{"compound": "HfSi3O8", "space_group": "C2", "system": "+1.6% uniaxial strain along [001]", "method": "GGA-PBE", "lattice constant a [Å]": 7.551, "lattice constant b [Å]": 7.651, "lattice constant c [Å]": 7.725, "density [g/cm³]": 2.907, "mean distance to the nearest neighbour [Å]": 1.653, "shortest distance from Hf to its first shell of neighbours [Å]": 1.934}
{"compound": "ordered GaTe₀.₅Se₀.₅", "system": "2D form, -1% uniaxial strain in its plane, at right angles to a shortest lattice vector", "method": "LDA", "remark": "doubtful", "electron affinity [eV]": 4.53}
{"compound": "monoclinic Ge₅SSe₂Te₂", "space_group": "Cm", "method": "GGA-PBEsol", "volume [Å³/atom]": 23.0}
{"compound": "rhombohedral ordered In₀.₅Al₀.₅Sb", "space_group": "R3m", "method": "GGA-PBEsol", "lattice constant a [Å]": 4.484, "lattice constant c [Å]": 21.97, "density [g/cm³]": 5.018, "mean distance to the nearest neighbour [Å]": 2.707, "shortest distance from In to its first shell of neighbours [Å]": 2.783, "longest distance from In to its first shell of neighbours [Å]": 2.820}
{"compound": "cubic NbNaO₃", "method": "LDA", "volume [Å³/atom]": 11.8, "experiment": "volume = 12.24 Å³/atom (diffraction)"}
{"compound": "tetragonal ordered In₀.₅Ga₀.₅As", "space_group": "P-4m2", "system": "on the lattice of InGaSb2", "method": "B3LYP", "remark": "doubtful: the run may have ended in a false, metastable or unconverged electronic or spin state", "theoretical band gap [eV]": 0.43, "experiment": "In0.5Ga0.5As (alloy): band gap = 0.8 eV (polycrystal, 100 K, direct, n = 5e16 to 2.5e18 cm-3, photoconductivity)"}
{"compound": "monoclinic V₂CrNbTa₂C₄", "space_group": "Pm", "method": "WC", "net moment [μB/atom]": 0.00}
{"compound": "trigonal In₄TeSeS₂", "space_group": "P3m1", "method": "PBE+D3(BJ)", "energy of formation [eV/atom]": -0.47}
{"compound": "ScAlO3", "space_group": "R-3c", "method": "MACE-MPA-0 (machine-learned potential)", "remark": "doubtful: the cell is unstable against strain in DFT", "elastic constant C11 [GPa]": 177.5, "elastic constant C12 [GPa]": 391.9, "elastic constant C13 [GPa]": 87.88, "elastic constant C33 [GPa]": 287.6, "elastic constant C44 [GPa]": 82.78}
{"compound": "MoSe₂", "system": "2D form, +1% biaxial strain in its plane", "method": "HSE06@PBE", "theoretical smallest direct gap [eV]": 1.811}
{"compound": "tetragonal Sn₃ZnO₄", "space_group": "I4mm", "method": "optB88-vdW", "lowest optical phonon at the zone centre (negative if imaginary) [cm⁻¹]": 88.60}
{"compound": "rhombohedral In₂NAs", "space_group": "R3m", "system": "-2% uniaxial strain along [0001]", "method": "r²SCAN", "mean transverse strain [%]": 0.612}
{"compound": "tetragonal ordered In₀.₇₅Ga₀.₂₅Se", "space_group": "I422", "system": "at 0.5 GPa", "method": "GGA-PBE", "lattice constant a [Å]": 7.973, "lattice constant c [Å]": 6.798, "density [g/cm³]": 5.610, "mean distance to the nearest neighbour [Å]": 2.826, "mean distance from the Se site to its 2 nearest neighbours [Å]": 2.638}
{"compound": "Sc2CuSiN4", "space_group": "P-6m2", "method": "GGA-PBEsol", "lattice constant a [Å]": 3.351, "lattice constant c [Å]": 9.401, "density [g/cm³]": 4.315, "mean distance to the nearest neighbour [Å]": 1.941}
{"compound": "rhombohedral FeNi₃", "space_group": "R-3m", "system": "-2% biaxial strain in the (0001) plane", "method": "GGA-PBEsol", "lattice constant a [Å]": 2.412, "lattice constant c [Å]": 24.43, "density [g/cm³]": 9.390, "mean distance to the nearest neighbour [Å]": 2.412, "shortest distance from Fe to its first shell of neighbours [Å]": 2.412, "longest distance from Fe to its first shell of neighbours [Å]": 2.465}
{"compound": "CoIr", "space_group": "P4/nmm", "system": "P4/nmm order with 50% unlike pairs", "method": "GGA-PBE", "volume [Å³/atom]": 12.7}
{"compound": "ZrSSe", "system": "2D form", "method": "GGA-PBE", "theoretical band gap [eV]": 0.54}
{"compound": "tetragonal ordered Mg₀.₅Zn₀.₅Te", "space_group": "P-4m2", "system": "+3% biaxial strain in the (001) plane, other dimensions held", "method": "GGA-PBEsol", "energy relative to the unstrained cell [meV/atom]": 14.36, "mean in-plane stress, positive in tension [GPa]": 2.407}
{"compound": "HfO2", "space_group": "Pca21", "system": "+2% uniaxial strain along [100], other dimensions held", "method": "GGA-PBE", "mean electron mass [m_e]": 1.70}
{"compound": "rhombohedral Ti₂NP", "space_group": "R-3m", "method": "rev-vdW-DF2", "density of states within about 0.2 eV of the Fermi level [states/eV per atom]": 0.394, "mean Fermi velocity [10⁵ m/s]": 2.855}
{"compound": "body-centered cubic V", "system": "+1.5% biaxial strain in the (110) plane, other dimensions held", "method": "GGA-PBEsol", "mean distance to the nearest neighbour [Å]": 2.575, "shortest distance from V to its first shell of neighbours [Å]": 2.575, "longest distance from V to its first shell of neighbours [Å]": 2.601}
{"compound": "Dy3Ni2Sn3", "space_group": "Cmcm", "method": "GGA-PBE", "energy of formation [eV/atom]": -0.68}
{"compound": "TaNbN2", "space_group": "Pm", "system": "-2% uniaxial strain along [100]", "method": "GGA-PBEsol", "volume [Å³/atom]": 11.1}
{"compound": "monoclinic Co₂Pt₂GeSi₃", "space_group": "Pm", "method": "GGA-PBEsol", "volume [Å³/atom]": 13.5}